Relaxed structures from a DFT study of Ca on Mo's site in MoSe2 (P63/mmc)

They can include metastable forms and reference structures, such as a clean host or a free molecule. Learned potentials proposed many of the starting structures, and made any amorphous part.

A periodic cell (CaMo37Se76, charge -4), relaxed in r2SCAN+rVV10:
114
Lattice="-11.5687 -8.5875 0 -13.2214 5.725 0 -6.6107 0 -13.0926" pbc="T T T"
Se -16.358 -7.732 -11.551
Se -18.183 -4.571 -11.555
Se -8.437 0.852 -11.553
Se -24.751 -4.789 -11.482
Se -9.982 -1.951 -11.49
Se -26.377 -1.943 -11.491
Se -23.104 -1.916 -11.478
Se -13.259 -1.938 -11.482
Se -19.84 -1.834 -11.49
Se -16.53 -1.842 -11.494
Se -24.818 0.927 -11.479
Se -11.63 0.918 -11.491
Se -21.499 0.988 -11.48
Se -18.187 0.997 -11.48
Se -14.875 0.953 -11.49
Se -16.469 3.783 -11.492
Se -21.444 -4.793 -11.448
Se -14.919 -4.8 -11.446
Se -19.837 3.862 -11.448
Ca -18.185 -6.679 -9.819
Mo -14.771 -6.735 -9.819
Mo -26.395 -3.844 -9.819
Mo -23.11 -3.827 -9.82
Mo -13.247 -3.839 -9.819
Mo -19.843 -3.701 -9.82
Mo -16.522 -3.698 -9.819
Mo -24.758 -0.983 -9.819
Mo -11.621 -0.986 -9.819
Mo -8.365 -1.025 -9.82
Mo -21.481 -0.909 -9.819
Mo -18.182 -0.901 -9.82
Mo -14.885 -0.932 -9.82
Mo -23.183 1.891 -9.819
Mo -19.842 1.938 -9.82
Mo -16.503 1.903 -9.82
Mo -13.241 1.889 -9.819
Mo -10.023 1.856 -9.82
Mo -18.086 4.705 -9.82
Se -21.445 -4.793 -8.192
Se -14.919 -4.8 -8.192
Se -11.596 -4.798 -8.159
Se -23.104 -1.916 -8.161
Se -13.259 -1.937 -8.157
Se -21.499 0.987 -8.159
Se -18.187 0.996 -8.16
Se -13.182 3.799 -8.157
Se -19.837 3.862 -8.192
Se -16.358 -7.733 -8.088
Se -18.182 -4.57 -8.086
Se -9.982 -1.951 -8.148
Se -26.377 -1.943 -8.148
Se -19.839 -1.834 -8.149
Se -16.53 -1.841 -8.145
Se -11.629 0.919 -8.148
Se -8.438 0.851 -8.083
Se -14.875 0.953 -8.149
Se -16.469 3.783 -8.147
Se -18.178 -6.679 -4.948
Se -14.87 -6.679 -4.938
Se -11.567 -6.679 -4.926
Se -23.137 -3.813 -4.934
Se -19.837 -3.816 -4.938
Se -16.524 -3.816 -4.942
Se -13.219 -3.818 -4.934
Se -9.918 -3.819 -4.931
Se -21.487 -0.955 -4.931
Se -18.181 -0.954 -4.935
Se -14.872 -0.954 -4.933
Se -11.568 -0.957 -4.937
Se -8.262 -0.957 -4.94
Se -4.957 -0.955 -4.94
Se -19.833 1.908 -4.937
Se -16.527 1.91 -4.934
Se -13.221 1.911 -4.936
Se -9.916 1.913 -4.941
Se -14.873 4.774 -4.934
Mo -13.222 -7.633 -3.266
Mo -21.487 -4.769 -3.269
Mo -18.177 -4.768 -3.282
Mo -14.874 -4.769 -3.274
Mo -11.568 -4.77 -3.265
Mo -8.262 -4.771 -3.273
Mo -23.135 -1.909 -3.264
Mo -19.833 -1.908 -3.272
Mo -16.526 -1.911 -3.275
Mo -13.22 -1.91 -3.27
Mo -9.914 -1.909 -3.273
Mo -6.608 -1.908 -3.272
Mo -18.18 0.956 -3.272
Mo -14.872 0.957 -3.273
Mo -11.568 0.955 -3.277
Mo -8.262 0.953 -3.283
Mo -4.956 0.955 -3.28
Mo -16.526 3.819 -3.274
Mo -13.22 3.817 -3.273
Se -14.878 -6.677 -1.609
Se -11.569 -6.679 -1.598
Se -23.139 -3.818 -1.604
Se -19.829 -3.818 -1.612
Se -16.528 -3.818 -1.611
Se -13.224 -3.817 -1.605
Se -9.914 -3.815 -1.606
Se -6.611 -3.816 -1.608
Se -21.482 -0.953 -1.604
Se -18.177 -0.955 -1.613
Se -14.875 -0.953 -1.613
Se -11.567 -0.952 -1.61
Se -8.261 -0.952 -1.615
Se -4.957 -0.951 -1.611
Se -16.526 1.91 -1.612
Se -13.219 1.908 -1.608
Se -9.914 1.906 -1.616
Se -6.61 1.91 -1.621
Se -14.874 4.77 -1.607

A periodic cell (CaMo37Se76, charge -3, atomic moments summing to 0.8 μB), relaxed in r2SCAN+rVV10:
114
Lattice="-11.5687 -8.5875 0 -13.2214 5.725 0 -6.6107 0 -13.0926" pbc="T T T"
Se -16.331 -7.738 -11.534
Se -24.733 -4.785 -11.483
Se -18.17 -4.556 -11.53
Se -9.975 -1.957 -11.49
Se -26.354 -1.941 -11.487
Se -23.089 -1.915 -11.48
Se -13.246 -1.938 -11.483
Se -19.83 -1.819 -11.489
Se -16.512 -1.831 -11.491
Se -8.435 0.846 -11.531
Se -24.804 0.927 -11.479
Se -11.627 0.918 -11.488
Se -21.486 0.992 -11.48
Se -18.175 1.002 -11.481
Se -14.861 0.956 -11.493
Se -16.449 3.778 -11.488
Se -21.426 -4.793 -11.446
Se -14.904 -4.798 -11.448
Se -19.822 3.866 -11.447
Ca -18.165 -6.683 -9.807
Mo -14.756 -6.735 -9.817
Mo -26.376 -3.845 -9.819
Mo -23.091 -3.825 -9.819
Mo -13.235 -3.84 -9.818
Mo -19.82 -3.688 -9.818
Mo -16.51 -3.693 -9.817
Mo -24.738 -0.979 -9.819
Mo -11.611 -0.988 -9.819
Mo -8.359 -1.024 -9.817
Mo -21.472 -0.904 -9.819
Mo -18.169 -0.892 -9.819
Mo -14.865 -0.926 -9.82
Mo -10.011 1.847 -9.818
Mo -23.172 1.889 -9.819
Mo -19.829 1.942 -9.819
Mo -16.489 1.898 -9.819
Mo -13.232 1.896 -9.819
Mo -18.065 4.708 -9.817
Se -21.426 -4.792 -8.19
Se -14.902 -4.797 -8.188
Se -11.582 -4.798 -8.158
Se -26.352 -1.941 -8.151
Se -23.088 -1.914 -8.158
Se -13.246 -1.937 -8.156
Se -21.486 0.992 -8.158
Se -18.175 1.002 -8.157
Se -13.164 3.803 -8.155
Se -19.822 3.865 -8.189
Se -16.323 -7.742 -8.095
Se -18.168 -4.547 -8.1
Se -9.976 -1.958 -8.148
Se -19.83 -1.817 -8.149
Se -16.511 -1.829 -8.147
Se -8.443 0.842 -8.098
Se -11.629 0.918 -8.149
Se -14.861 0.955 -8.147
Se -16.447 3.776 -8.149
Se -18.178 -6.678 -4.946
Se -14.869 -6.679 -4.936
Se -11.568 -6.679 -4.924
Se -23.137 -3.813 -4.932
Se -19.835 -3.815 -4.937
Se -16.523 -3.816 -4.938
Se -13.219 -3.818 -4.932
Se -9.918 -3.819 -4.929
Se -21.487 -0.954 -4.93
Se -18.18 -0.954 -4.935
Se -14.872 -0.954 -4.932
Se -11.568 -0.955 -4.934
Se -8.263 -0.957 -4.938
Se -4.958 -0.956 -4.938
Se -19.833 1.909 -4.935
Se -16.527 1.909 -4.933
Se -13.222 1.91 -4.933
Se -9.918 1.911 -4.939
Se -14.874 4.774 -4.932
Mo -13.222 -7.633 -3.265
Mo -21.485 -4.769 -3.271
Mo -18.178 -4.768 -3.281
Mo -14.873 -4.771 -3.272
Mo -11.568 -4.77 -3.264
Mo -8.262 -4.771 -3.272
Mo -23.135 -1.908 -3.264
Mo -19.832 -1.908 -3.272
Mo -16.525 -1.909 -3.274
Mo -13.22 -1.909 -3.27
Mo -9.915 -1.908 -3.272
Mo -6.609 -1.909 -3.273
Mo -18.18 0.955 -3.273
Mo -14.873 0.956 -3.272
Mo -11.568 0.955 -3.273
Mo -8.263 0.954 -3.282
Mo -4.956 0.955 -3.28
Mo -16.526 3.818 -3.273
Mo -13.22 3.818 -3.272
Se -14.878 -6.679 -1.609
Se -11.569 -6.679 -1.599
Se -23.137 -3.818 -1.605
Se -19.83 -3.817 -1.613
Se -16.527 -3.818 -1.612
Se -13.223 -3.816 -1.605
Se -9.913 -3.815 -1.606
Se -6.611 -3.817 -1.609
Se -21.482 -0.953 -1.605
Se -18.178 -0.954 -1.612
Se -14.874 -0.954 -1.612
Se -11.567 -0.953 -1.61
Se -8.262 -0.951 -1.615
Se -4.958 -0.952 -1.613
Se -16.527 1.909 -1.612
Se -13.22 1.91 -1.609
Se -9.913 1.907 -1.616
Se -6.611 1.909 -1.621
Se -14.874 4.769 -1.607

A periodic cell (CaMo17Se36, net moment 2 μB), relaxed in HSE06 with forces of up to 0.12 eV/Å left:
54
Lattice="9.916 0 0 4.958 8.5875 0 0 0 13.0926" pbc="T T T"
Se 1.828 0.847 1.566
Se 4.96 0.937 1.612
Se 8.094 0.856 1.552
Se 9.91 4.029 1.574
Se 8.288 6.697 1.587
Se 11.551 6.695 1.604
Se 3.29 3.81 1.658
Se 6.634 3.808 1.658
Se 4.959 6.706 1.657
Mo 3.369 1.854 3.27
Mo 6.54 1.86 3.271
Ca 9.906 1.896 3.272
Mo 4.96 4.772 3.27
Mo 8.273 4.879 3.271
Mo 11.551 4.86 3.271
Mo 6.705 7.585 3.269
Mo 9.914 7.632 3.27
Mo 13.139 7.592 3.269
Se 4.96 0.936 4.929
Se 3.29 3.81 4.883
Se 6.633 3.807 4.884
Se 4.96 6.706 4.882
Se 11.552 6.694 4.936
Se 1.83 0.845 4.974
Se 8.094 0.855 4.989
Se 9.911 4.028 4.969
Se 8.288 6.697 4.953
Se 3.307 1.909 8.18
Se 6.61 1.909 8.18
Se 9.917 1.908 8.178
Se 4.958 4.771 8.179
Se 8.263 4.771 8.18
Se 11.57 4.771 8.179
Se 6.611 7.633 8.182
Se 9.917 7.635 8.181
Se 13.222 7.633 8.18
Mo 1.658 0.958 9.817
Mo 4.962 0.96 9.816
Mo 8.267 0.958 9.816
Mo 3.31 3.821 9.815
Mo 6.614 3.821 9.815
Mo 9.921 3.822 9.814
Mo 4.962 6.682 9.816
Mo 8.267 6.683 9.815
Mo 11.574 6.683 9.815
Se 8.263 4.771 11.449
Se 9.918 7.634 11.45
Se 3.307 1.91 11.452
Se 6.611 1.909 11.451
Se 9.916 1.91 11.452
Se 4.958 4.771 11.452
Se 11.57 4.772 11.45
Se 6.611 7.633 11.451
Se 13.222 7.633 11.451

A periodic cell (CaMo17Se36, charge -1, net moment 3 μB), relaxed in HSE06:
54
Lattice="9.916 0 0 4.958 8.5875 0 0 0 13.0926" pbc="T T T"
Se 1.814 0.856 1.551
Se 4.963 0.934 1.602
Se 8.114 0.868 1.551
Se 9.912 4.016 1.552
Se 8.287 6.697 1.599
Se 11.552 6.699 1.601
Se 3.282 3.806 1.661
Se 6.632 3.809 1.661
Se 4.96 6.703 1.663
Mo 3.375 1.849 3.269
Mo 6.537 1.855 3.269
Ca 9.916 1.91 3.27
Mo 4.954 4.767 3.27
Mo 8.272 4.867 3.27
Mo 11.553 4.863 3.27
Mo 6.697 7.593 3.27
Mo 9.918 7.635 3.27
Mo 13.137 7.595 3.271
Se 4.964 0.933 4.937
Se 3.283 3.805 4.878
Se 6.632 3.808 4.877
Se 4.96 6.702 4.878
Se 8.288 6.695 4.941
Se 11.552 6.697 4.939
Se 1.817 0.855 4.988
Se 8.113 0.867 4.989
Se 9.912 4.014 4.989
Se 3.307 1.909 8.18
Se 6.611 1.909 8.18
Se 9.917 1.909 8.178
Se 4.958 4.771 8.177
Se 8.262 4.771 8.179
Se 11.57 4.771 8.179
Se 6.61 7.633 8.18
Se 9.916 7.634 8.181
Se 13.223 7.634 8.179
Mo 1.657 0.958 9.816
Mo 4.962 0.96 9.816
Mo 8.268 0.958 9.816
Mo 3.31 3.821 9.816
Mo 6.613 3.821 9.816
Mo 9.92 3.822 9.816
Mo 4.962 6.681 9.816
Mo 8.265 6.682 9.816
Mo 11.574 6.683 9.816
Se 3.306 1.909 11.453
Se 6.612 1.909 11.453
Se 9.917 1.909 11.454
Se 4.958 4.771 11.455
Se 8.262 4.771 11.451
Se 11.57 4.771 11.452
Se 6.61 7.633 11.453
Se 9.917 7.633 11.451
Se 13.222 7.633 11.452

A periodic cell (CaMo17Se36, charge -2), relaxed in HSE06:
54
Lattice="9.916 0 0 4.958 8.5875 0 0 0 13.0926" pbc="T T T"
Se 1.824 0.854 1.549
Se 4.973 0.934 1.593
Se 8.123 0.875 1.567
Se 9.915 4.025 1.551
Se 8.284 6.698 1.598
Se 11.557 6.712 1.595
Se 3.262 3.793 1.679
Se 6.625 3.808 1.662
Se 4.955 6.691 1.658
Mo 3.391 1.817 3.27
Mo 6.541 1.863 3.269
Ca 9.934 1.918 3.269
Mo 4.951 4.765 3.27
Mo 8.252 4.875 3.27
Mo 11.533 4.896 3.269
Mo 6.681 7.568 3.269
Mo 9.921 7.641 3.27
Mo 13.159 7.591 3.27
Se 4.974 0.933 4.947
Se 3.262 3.793 4.861
Se 6.625 3.807 4.877
Se 4.956 6.69 4.882
Se 8.284 6.698 4.942
Se 11.558 6.71 4.944
Se 1.825 0.853 4.99
Se 8.124 0.873 4.972
Se 9.915 4.023 4.989
Se 3.306 1.909 8.177
Se 6.611 1.909 8.178
Se 9.917 1.91 8.176
Se 4.957 4.771 8.175
Se 8.261 4.771 8.178
Se 11.569 4.771 8.176
Se 6.609 7.633 8.178
Se 9.916 7.635 8.18
Se 13.223 7.635 8.176
Mo 1.658 0.957 9.816
Mo 4.962 0.96 9.817
Mo 8.268 0.958 9.816
Mo 3.309 3.82 9.816
Mo 6.612 3.82 9.816
Mo 9.92 3.822 9.816
Mo 4.961 6.681 9.816
Mo 8.264 6.682 9.816
Mo 11.574 6.682 9.815
Se 3.305 1.909 11.456
Se 6.612 1.908 11.456
Se 9.917 1.909 11.456
Se 4.957 4.77 11.457
Se 8.262 4.77 11.454
Se 11.57 4.772 11.454
Se 6.609 7.632 11.454
Se 9.917 7.632 11.453
Se 13.222 7.634 11.454

A periodic cell (CaMo17Se36, charge -3, net moment 1 μB), relaxed in HSE06 with forces of up to 0.12 eV/Å left:
54
Lattice="9.916 0 0 4.958 8.5875 0 0 0 13.0926" pbc="T T T"
Se 9.923 3.99 1.55
Se 1.821 0.861 1.558
Se 4.968 0.942 1.606
Se 8.125 0.867 1.567
Se 8.306 6.683 1.605
Se 11.559 6.675 1.606
Se 3.308 3.813 1.661
Se 6.637 3.812 1.659
Se 4.974 6.718 1.671
Mo 3.386 1.878 3.272
Mo 6.544 1.877 3.27
Ca 9.93 1.914 3.278
Mo 4.972 4.784 3.271
Mo 11.577 4.838 3.272
Mo 8.266 4.851 3.271
Mo 6.727 7.589 3.272
Mo 9.924 7.626 3.271
Mo 13.136 7.588 3.272
Se 4.969 0.939 4.936
Se 3.308 3.814 4.882
Se 6.637 3.811 4.882
Se 4.974 6.717 4.874
Se 8.307 6.682 4.938
Se 11.559 6.674 4.936
Se 1.827 0.858 4.99
Se 8.121 0.862 4.979
Se 9.923 3.993 4.998
Se 3.307 1.91 8.174
Se 6.611 1.909 8.175
Se 9.917 1.911 8.172
Se 4.958 4.774 8.171
Se 8.263 4.771 8.174
Se 11.569 4.771 8.172
Se 6.61 7.633 8.174
Se 9.916 7.636 8.175
Se 13.222 7.636 8.173
Mo 1.658 0.957 9.814
Mo 4.961 0.961 9.817
Mo 8.267 0.958 9.815
Mo 3.31 3.821 9.815
Mo 6.613 3.821 9.815
Mo 9.92 3.823 9.815
Mo 4.961 6.682 9.815
Mo 8.264 6.681 9.815
Mo 11.574 6.681 9.814
Se 3.304 1.909 11.457
Se 6.613 1.908 11.457
Se 9.917 1.909 11.457
Se 4.96 4.771 11.459
Se 8.262 4.771 11.456
Se 11.57 4.771 11.456
Se 6.611 7.634 11.456
Se 9.917 7.632 11.455
Se 13.222 7.635 11.455

A periodic cell (CaMo17Se36, charge -4), relaxed in HSE06:
54
Lattice="9.916 0 0 4.958 8.5875 0 0 0 13.0926" pbc="T T T"
Se 8.133 0.88 1.542
Se 1.809 0.877 1.551
Se 4.977 0.946 1.599
Se 9.928 3.997 1.55
Se 8.289 6.698 1.629
Se 11.572 6.705 1.605
Se 3.295 3.81 1.669
Se 6.635 3.818 1.659
Se 4.972 6.701 1.665
Mo 3.389 1.858 3.273
Mo 6.544 1.881 3.269
Ca 9.917 1.906 3.273
Mo 4.968 4.776 3.272
Mo 8.276 4.844 3.27
Mo 11.565 4.865 3.271
Mo 6.678 7.604 3.275
Mo 9.935 7.646 3.273
Mo 13.169 7.589 3.276
Se 4.98 0.946 4.945
Se 3.294 3.811 4.875
Se 6.638 3.817 4.879
Se 4.971 6.698 4.887
Se 8.291 6.695 4.917
Se 11.571 6.701 4.941
Se 1.813 0.876 4.997
Se 8.133 0.878 5.004
Se 9.927 3.993 4.993
Se 3.32 1.916 8.176
Se 6.625 1.915 8.176
Se 9.931 1.919 8.174
Se 4.972 4.781 8.168
Se 8.275 4.777 8.176
Se 11.583 4.779 8.175
Se 6.62 7.638 8.175
Se 9.929 7.643 8.177
Se 13.237 7.646 8.172
Mo 1.671 0.963 9.817
Mo 4.975 0.968 9.821
Mo 8.282 0.966 9.819
Mo 3.326 3.83 9.819
Mo 6.622 3.827 9.818
Mo 9.932 3.831 9.821
Mo 4.972 6.687 9.819
Mo 8.276 6.689 9.819
Mo 11.588 6.69 9.817
Se 3.318 1.916 11.463
Se 6.628 1.915 11.466
Se 9.932 1.917 11.464
Se 4.974 4.779 11.469
Se 8.271 4.778 11.462
Se 11.584 4.78 11.461
Se 6.621 7.641 11.462
Se 9.931 7.64 11.461
Se 13.235 7.643 11.461

A periodic cell (CaMo17Se36, charge -2), relaxed in HSE06:
54
Lattice="9.916 0 0 4.958 8.5875 0 0 0 13.0926" pbc="T T T"
Se 8.083 0.85 1.563
Se 1.816 0.851 1.572
Se 4.944 0.949 1.62
Se 9.909 4.008 1.58
Se 8.295 6.694 1.597
Se 11.547 6.673 1.613
Se 3.31 3.823 1.653
Se 6.639 3.811 1.659
Se 4.963 6.717 1.661
Mo 3.354 1.893 3.269
Mo 6.533 1.876 3.271
Ca 9.899 1.891 3.268
Mo 4.975 4.785 3.27
Mo 11.575 4.83 3.27
Mo 8.272 4.877 3.271
Mo 6.712 7.585 3.268
Mo 9.908 7.625 3.27
Mo 13.141 7.579 3.268
Se 4.943 0.947 4.92
Se 3.311 3.823 4.886
Se 6.638 3.81 4.881
Se 4.964 6.717 4.878
Se 8.294 6.695 4.943
Se 11.55 6.673 4.927
Se 8.084 0.849 4.974
Se 1.816 0.851 4.963
Se 9.91 4.006 4.962
Se 3.307 1.91 8.177
Se 6.611 1.909 8.177
Se 9.917 1.909 8.177
Se 4.959 4.772 8.176
Se 8.264 4.772 8.177
Se 11.57 4.771 8.176
Se 6.611 7.634 8.178
Se 9.918 7.636 8.179
Se 13.221 7.634 8.177
Mo 1.658 0.958 9.817
Mo 4.962 0.961 9.817
Mo 8.266 0.958 9.816
Mo 3.31 3.821 9.816
Mo 6.614 3.82 9.816
Mo 9.92 3.822 9.816
Mo 4.962 6.683 9.816
Mo 8.266 6.683 9.816
Mo 11.575 6.682 9.816
Se 3.306 1.909 11.457
Se 6.611 1.908 11.457
Se 9.917 1.909 11.456
Se 4.96 4.771 11.456
Se 8.263 4.771 11.454
Se 11.571 4.771 11.455
Se 6.611 7.634 11.455
Se 9.919 7.634 11.454
Se 13.222 7.633 11.455

A periodic cell (CaMo17Se36), relaxed in HSE06 with forces of up to 0.10 eV/Å left:
54
Lattice="9.916 0 0 4.958 8.5875 0 0 0 13.0926" pbc="T T T"
Se 1.858 0.812 1.573
Se 4.982 0.929 1.602
Se 8.118 0.869 1.579
Se 9.9 4.074 1.576
Se 8.294 6.698 1.568
Se 11.559 6.719 1.603
Se 3.229 3.775 1.691
Se 6.614 3.812 1.664
Se 4.955 6.677 1.661
Mo 3.398 1.787 3.283
Mo 6.546 1.865 3.278
Ca 9.935 1.92 3.262
Mo 4.936 4.752 3.28
Mo 8.208 4.914 3.28
Mo 11.513 4.916 3.282
Mo 6.702 7.512 3.275
Mo 9.919 7.637 3.28
Mo 13.161 7.593 3.279
Se 3.232 3.775 4.871
Se 6.615 3.811 4.894
Se 4.956 6.678 4.895
Se 1.851 0.819 4.974
Se 4.987 0.928 4.958
Se 8.131 0.874 4.968
Se 9.9 4.062 4.976
Se 8.292 6.699 4.991
Se 11.561 6.72 4.958
Se 3.307 1.908 8.181
Se 6.611 1.909 8.181
Se 9.918 1.909 8.179
Se 4.955 4.769 8.179
Se 8.26 4.771 8.182
Se 11.57 4.772 8.179
Se 6.609 7.632 8.184
Se 9.918 7.636 8.183
Se 13.222 7.634 8.18
Mo 1.658 0.957 9.817
Mo 4.963 0.96 9.816
Mo 8.268 0.959 9.816
Mo 3.308 3.819 9.816
Mo 6.612 3.82 9.817
Mo 9.92 3.822 9.815
Mo 4.96 6.68 9.816
Mo 8.266 6.683 9.816
Mo 11.575 6.683 9.816
Se 8.261 4.771 11.448
Se 9.918 7.634 11.45
Se 3.307 1.909 11.453
Se 6.612 1.909 11.452
Se 9.917 1.91 11.454
Se 4.955 4.769 11.453
Se 11.57 4.772 11.451
Se 6.609 7.631 11.451
Se 13.222 7.633 11.451

A periodic cell (CaMo17Se36, charge -1, net moment 1 μB), relaxed in HSE06:
54
Lattice="9.916 0 0 4.958 8.5875 0 0 0 13.0926" pbc="T T T"
Se 1.832 0.844 1.552
Se 4.965 0.938 1.604
Se 8.112 0.866 1.558
Se 9.904 4.023 1.56
Se 8.293 6.694 1.586
Se 11.549 6.695 1.603
Se 3.277 3.805 1.663
Se 6.627 3.814 1.657
Se 4.959 6.708 1.663
Mo 3.378 1.848 3.269
Mo 6.541 1.867 3.27
Ca 9.926 1.903 3.269
Mo 4.954 4.772 3.27
Mo 8.258 4.875 3.271
Mo 11.544 4.865 3.27
Mo 6.715 7.574 3.269
Mo 9.911 7.632 3.27
Mo 13.136 7.597 3.27
Se 4.965 0.936 4.936
Se 3.277 3.804 4.876
Se 6.626 3.813 4.883
Se 4.96 6.708 4.876
Se 11.55 6.694 4.937
Se 1.833 0.843 4.985
Se 8.113 0.865 4.982
Se 9.904 4.021 4.981
Se 8.293 6.695 4.954
Se 3.306 1.909 8.179
Se 6.611 1.909 8.18
Se 9.917 1.909 8.177
Se 4.957 4.771 8.177
Se 8.262 4.771 8.18
Se 11.57 4.771 8.178
Se 6.609 7.633 8.181
Se 9.917 7.635 8.181
Se 13.222 7.634 8.179
Mo 1.658 0.958 9.817
Mo 4.962 0.961 9.816
Mo 8.268 0.958 9.816
Mo 3.309 3.821 9.816
Mo 6.613 3.821 9.816
Mo 9.92 3.822 9.816
Mo 4.961 6.682 9.816
Mo 8.265 6.682 9.816
Mo 11.575 6.682 9.816
Se 3.306 1.909 11.454
Se 6.612 1.909 11.453
Se 9.917 1.909 11.455
Se 4.958 4.771 11.455
Se 8.262 4.771 11.451
Se 11.57 4.771 11.453
Se 6.61 7.632 11.452
Se 9.918 7.634 11.451
Se 13.222 7.634 11.453

A periodic cell (CaMo17Se36, net moment 2 μB), relaxed in DD-RSH-CAM with forces of up to 0.10 eV/Å left:
54
Lattice="9.916 0 0 4.958 8.5875 0 0 0 13.0926" pbc="T T T"
Se 8.094 0.856 1.547
Se 1.828 0.846 1.561
Se 4.96 0.939 1.613
Se 9.91 4.029 1.569
Se 8.288 6.697 1.587
Se 11.552 6.694 1.604
Se 3.291 3.811 1.657
Se 6.633 3.808 1.657
Se 4.959 6.706 1.656
Mo 3.365 1.856 3.27
Mo 6.544 1.862 3.271
Ca 9.906 1.896 3.272
Mo 4.96 4.773 3.27
Mo 8.272 4.877 3.271
Mo 11.551 4.856 3.27
Mo 6.704 7.585 3.269
Mo 9.914 7.631 3.27
Mo 13.142 7.593 3.269
Se 4.96 0.937 4.928
Se 3.291 3.81 4.884
Se 6.632 3.808 4.885
Se 4.96 6.706 4.884
Se 11.553 6.694 4.936
Se 1.83 0.844 4.978
Se 8.094 0.855 4.994
Se 9.911 4.029 4.974
Se 8.288 6.697 4.954
Se 3.307 1.908 8.179
Se 6.61 1.908 8.179
Se 9.917 1.908 8.178
Se 4.958 4.771 8.178
Se 8.263 4.771 8.179
Se 11.57 4.771 8.178
Se 6.611 7.633 8.181
Se 9.917 7.635 8.181
Se 13.222 7.633 8.179
Mo 1.658 0.958 9.817
Mo 4.962 0.96 9.816
Mo 8.267 0.958 9.816
Mo 3.31 3.821 9.815
Mo 6.614 3.821 9.815
Mo 9.921 3.822 9.814
Mo 4.962 6.683 9.816
Mo 8.267 6.683 9.815
Mo 11.575 6.683 9.815
Se 8.263 4.771 11.449
Se 3.306 1.91 11.453
Se 6.611 1.909 11.452
Se 9.916 1.91 11.453
Se 4.958 4.771 11.453
Se 11.569 4.772 11.451
Se 6.61 7.633 11.452
Se 9.918 7.634 11.45
Se 13.221 7.633 11.452

A periodic cell (CaMo17Se36, charge -1, net moment 3 μB), relaxed in DD-RSH-CAM:
54
Lattice="9.916 0 0 4.958 8.5875 0 0 0 13.0926" pbc="T T T"
Se 1.815 0.855 1.547
Se 8.114 0.868 1.547
Se 9.912 4.018 1.548
Se 4.963 0.935 1.601
Se 8.287 6.697 1.597
Se 11.553 6.699 1.6
Se 3.282 3.805 1.661
Se 6.632 3.809 1.66
Se 4.96 6.703 1.663
Mo 3.373 1.848 3.269
Mo 6.539 1.855 3.269
Ca 9.916 1.91 3.27
Mo 4.954 4.767 3.27
Mo 8.272 4.866 3.27
Mo 11.551 4.862 3.27
Mo 6.697 7.594 3.27
Mo 9.918 7.635 3.27
Mo 13.138 7.597 3.271
Se 4.965 0.934 4.938
Se 3.283 3.805 4.878
Se 6.632 3.808 4.878
Se 4.96 6.702 4.878
Se 8.288 6.695 4.942
Se 11.553 6.697 4.939
Se 1.818 0.854 4.992
Se 8.113 0.867 4.993
Se 9.912 4.016 4.993
Se 3.306 1.909 8.179
Se 6.611 1.909 8.179
Se 9.917 1.909 8.177
Se 4.958 4.771 8.176
Se 8.262 4.771 8.178
Se 11.57 4.771 8.178
Se 6.61 7.633 8.179
Se 9.916 7.634 8.181
Se 13.223 7.634 8.178
Mo 1.658 0.958 9.816
Mo 4.962 0.96 9.816
Mo 8.268 0.958 9.816
Mo 3.31 3.821 9.816
Mo 6.613 3.821 9.816
Mo 9.92 3.822 9.816
Mo 4.962 6.681 9.816
Mo 8.265 6.682 9.816
Mo 11.574 6.683 9.816
Se 3.306 1.909 11.454
Se 6.612 1.909 11.454
Se 9.917 1.909 11.455
Se 4.958 4.77 11.456
Se 8.262 4.77 11.452
Se 11.57 4.771 11.453
Se 6.61 7.633 11.454
Se 9.916 7.633 11.451
Se 13.222 7.633 11.453

A periodic cell (CaMo17Se36, charge -2), relaxed in DD-RSH-CAM:
54
Lattice="9.916 0 0 4.958 8.5875 0 0 0 13.0926" pbc="T T T"
Se 1.825 0.853 1.544
Se 9.915 4.026 1.547
Se 4.973 0.934 1.592
Se 8.123 0.875 1.563
Se 8.284 6.698 1.596
Se 11.557 6.713 1.594
Se 3.262 3.793 1.679
Se 6.625 3.807 1.661
Se 4.955 6.691 1.658
Mo 3.391 1.815 3.27
Mo 6.543 1.863 3.269
Ca 9.936 1.918 3.269
Mo 4.951 4.765 3.27
Mo 8.253 4.874 3.27
Mo 11.531 4.896 3.269
Mo 6.682 7.57 3.269
Mo 9.921 7.641 3.27
Mo 13.158 7.593 3.27
Se 4.975 0.933 4.948
Se 3.261 3.793 4.86
Se 6.625 3.807 4.878
Se 4.955 6.691 4.883
Se 8.284 6.697 4.943
Se 11.558 6.71 4.945
Se 1.826 0.852 4.994
Se 8.124 0.873 4.976
Se 9.915 4.024 4.993
Se 3.306 1.909 8.176
Se 6.611 1.909 8.177
Se 9.917 1.909 8.175
Se 4.957 4.771 8.174
Se 8.261 4.77 8.177
Se 11.569 4.771 8.175
Se 6.609 7.633 8.177
Se 9.915 7.635 8.179
Se 13.222 7.635 8.175
Mo 1.658 0.957 9.816
Mo 4.962 0.96 9.817
Mo 8.268 0.958 9.816
Mo 3.309 3.82 9.816
Mo 6.612 3.82 9.816
Mo 9.92 3.823 9.816
Mo 4.961 6.681 9.816
Mo 8.264 6.682 9.816
Mo 11.574 6.682 9.815
Se 3.305 1.908 11.457
Se 6.613 1.908 11.457
Se 9.917 1.909 11.457
Se 4.957 4.77 11.458
Se 8.261 4.77 11.454
Se 11.57 4.771 11.455
Se 6.609 7.632 11.455
Se 9.917 7.632 11.453
Se 13.222 7.634 11.455
